Simulation summary

cubic Cs$_2$AgAlF$_6$ [Fm$\bar{3}$m] | DFT-LDA | calculated smallest direct gap: 3.230 eV
monoclinic Sc$_4$Ga$_3$N$_7$ [C2/m] | HSE06 hybrid DFT | calculated smallest direct gap: 2.026 eV
orthorhombic KAgAlF$_5$ [Pmmm] | PBE+D3 | calculated smallest direct gap: 3.267 eV
In3GaTe4, sheet, +1.5% biaxial strain in its plane | GGA-PBE | calculated smallest direct gap: 1.124 eV
monoclinic Tl$_2$BiSbSe$_4$ [C2/m], ε$_{biax}$ = +2% in the (010) plane, all other strains zero | HSEsol (remark: doubtful: the gap is so narrow that the bands may be crossed or inverted) | calculated smallest direct gap: 0.135 eV
NaAgNb2O6 [R3] | HSE06@PBE | calculated smallest direct gap: 4.052 eV
InAlPSb [Pmm2], +1.5% biaxial strain in the (010) plane, other dimensions held | PBEsol+D3 | calculated smallest direct gap: 0.158 eV
monoclinic CaTeO$_3$ [P2$_1$/m] | r²SCANh | calculated smallest direct gap: 3.891 eV
perovskite CsCdF3, (001) biaxial strain, ε = -2% | GLLB-SC | calculated smallest direct gap: 7.516 eV
H3AlSe3 [P212121] | DFT-LDA | calculated smallest direct gap: 1.586 eV
tetragonal Ba$_2$LiAlO$_4$ [P4/mmm] | GGA-PBEsol | calculated smallest direct gap: 1.931 eV
cubic SrTiO3 [Pm-3m] | GGA-PBE | calculated smallest direct gap: 2.128 eV; vs lab value: smallest direct gap 3.75 eV (perovskite, ellipsometry)